Computed values

Task: estimate the r2SCAN result for hP12-WB2 (space group P63/mmc).
Answer: lowest optical phonon at the zone centre (negative if imaginary) 93.15 cm⁻¹

Q: What does r2SCAN give for Al₂Cu₂Se₃S (space group Pm)?
A: The energy of formation is -0.68 eV/atom.

Task: estimate the rVV10 result for Ga₂In₂TeSeS₂ (space group Cm).
Answer: bulk modulus 27 GPa

In the lab, SiS2 (I-42d) shows a volume of 21.34 Å³/atom (diffraction).
Task: estimate the optB88-vdW result for CdI2-type silicon disulfide.
Answer: volume 18.5 Å³/atom

Q: What does SG4 give for ZrBi₂CaO₆ (space group R-3)?
A: The mean electron mass is 0.59 m_e.

Task: estimate the PET-OMat-S (machine-learned potential) result for NiTiCaAs₂ (space group I-4m2).
Answer: bulk modulus 67 GPa

Q: What does PET-OMat-S (machine-learned potential) give for TlIrZrMg (space group F-43m)?
A: The bulk modulus is 125 GPa.

Task: estimate the HISS+SOC result for CuRuMoW (space group Pmm2).
Answer: calculated band gap 0.00 eV

Task: estimate the HSE06 result for In₂GaRbCl₆ (space group R3) (same cell size and shape as RbScIn₂Cl₆).
Answer: calculated band gap 3.96 eV

Task: estimate the LDA result for Al₂InP₃ (space group P3m1).
Answer: calculated smallest direct gap 1.673 eV

Q: What does PBEsol give for RbCl₂F (space group P4/mmm) (uniaxial [100] strain of +0.5%)?
A: The lowest optical phonon at the zone centre (negative if imaginary) is 48.05 cm⁻¹.

As measured, unstrained PdSi (Pnma) has a volume of 14.51 Å³/atom (diffraction).
Q: What does LDA give for MnP-type palladium monosilicide (-2% (001) biaxial strain)?
A: The volume is 14.1 Å³/atom.

Q: What does r2SCAN give for AlLuY₂O₆ (space group R-3) (+2% (10-10) biaxial strain)?
A: The calculated smallest direct gap is 4.813 eV.

In the lab, MgTe (F-43m) shows a band gap of 3.5 eV (quoted in the Experimental column of Table 1).
Q: What does evGW0@r2SCAN give for MgTe (space group P42/mnm)?
A: The calculated smallest direct gap is 4.093 eV.

Task: estimate the r2SCAN+D3(BJ)-ATM+SOC result for CuLiFrPo₂ (space group I-4m2).
Answer: density of states within about 0.2 eV of the Fermi level 0.428 states/eV per atom

Q: What does PBEsol give for ordered Mg₀.₇₅Cd₀.₂₅O (space group P4/nmm)?
A: The energy of formation is -2.30 eV/atom.